Calculated properties

We ran HSE06+D3 on LaB2N3 (P6/mmm) and found that its calculated band gap is 1.15 eV. We ran r2SCAN on Ni3Cu2Be4Zn2 (No. 139) and found that its calculated band gap is 0.00 eV. We ran HSE06 on Li2PbO3 (C2/c) and found that its calculated band gap is 2.34 eV. When Zn2TeCl2 (No. 119) is calculated with HSE06, the calculated band gap is 2.53 eV. When BaNiO2 (No. 63) is calculated with HSE06, the calculated band gap is 2.68 eV. We ran r2SCAN on HoPtIn (No. 189) (remark: 4f levels left out) and found that its calculated band gap is 0.00 eV. In experiments on Al2O3 (R-3c), the band gap is 9.0 eV (sapphire, 300 K). When α-Al2O3 is calculated with r²SCAN+rVV10, the calculated band gap is 7.15 eV. When LiScAu2 (No. 225) is calculated with r²SCAN+rVV10, the calculated band gap is 0.00 eV. We ran QSGW on RbTlMg2F6 (No. 225) and found that its calculated band gap is 10.17 eV. When Ti3Au2C2 (No. 166) is calculated with r²SCAN+rVV10, the calculated band gap is 0.00 eV. When CsMoO3(OH) (P21/c) is calculated with HSE06, the calculated band gap is 5.92 eV. When ε-Zn(OH)2 is calculated with r²SCAN+rVV10, the calculated band gap is 3.34 eV. When ZnAs2O4 (P21/c) is calculated with HSE06, the calculated band gap is 4.86 eV. We ran r2SCAN on La2RuZnPb (No. 26) and found that its calculated band gap is 0.00 eV. We ran r2SCAN on La2ScNi2 (No. 148) and found that its calculated band gap is 0.00 eV. We ran r2SCAN on Sn2O3 (No. 84) and found that its calculated band gap is 1.13 eV. We ran HSE06+D3 on ZnIn2Te2O10 (No. 60) and found that its calculated band gap is 2.80 eV. We ran r2SCAN on calcium ferrite-type CaAl2O4 and found that its calculated band gap is 5.47 eV. When Cs2SbF5 (No. 63) is calculated with GW (G0W0@r²SCAN), the calculated band gap is 8.12 eV. We ran HSE06 on NbSBr (No. 160) and found that its calculated band gap is 1.15 eV. When ordered Sr0.2Ca0.8O (No. 12) is calculated with GW (G0W0@r²SCAN), the calculated band gap is 6.29 eV. In experiments on NiS (hexagonal NiAs-type, low-temperature phase, P63/mmc), the band gap is 0.15 eV (single crystal, optical reflectivity). We ran PBE on millerite (NiS) (R3m) and found that its calculated band gap is 0.00 eV. When PON (I212121) is calculated with an optimally tuned hybrid, the calculated band gap is 8.20 eV. We ran r²SCAN+rVV10 on Lu3InTe5 (P21/m) and found that its calculated band gap is 0.39 eV.